First-principles data

compound, symmetry, case, functional, result, experiment
Li6UO6 (hexalithium uranate), "R-3m, #166", (0001) plane strained biaxially by +3%, PET-MAD-S 1.6 (machine-learned potential), "E_strained − E_unstrained 11.38 meV atom⁻¹; average in-plane normal stress (+ tensile, − compressive) 5.108 GPa", -
CuHg2AlTe4, Pmn21, "-3% uniaxial strain along [100], other dimensions held", evGW@r2SCAN, theoretical bandgap energy 0.65 eV, -
SrAu2GeS4, "I222, #23", -, GW (G0W0 from r2SCAN), strong-absorption edge at α = 10 × 10⁴ cm⁻¹ 3.273 eV; reflectivity at 589 nm 22.70 %; refractive index at 589 nm 2.820; optical extinction coefficient at a wavelength of 589 nm 0.019; refractive index at 193 nm 2.389; optical extinction coefficient at a wavelength of 193 nm 1.756, -
Cu2Sn2Te3, "P2_1/c, #14", at 4 GPa, rev-vdW-DF2, cell volume per atom 23.3 Å³/atom, -
PbSe, Pm-3m, -, SCAN+rVV10, cell volume per atom 26.1 Å³/atom, PbSe (Fm-3m): volume 28.71 Å³/atom (diffraction)
NiAgCu2In2, "P3m1, #156", -, DFT (PBEsol), lowest optical phonon frequency at Γ (imaginary shown as negative) 54.59 1/cm, -
Cd4GeSiO8, "P2/m, #10", keeping the Cd4SnSiO8 lattice, HSE06@PBE, theoretical minimum vertical band gap 2.006 eV, -
TiIr, "Pmma, #51", -, vdW-DF3-opt2, N(E) within ~0.4 eV of E_F 0.822 states/eV per atom, -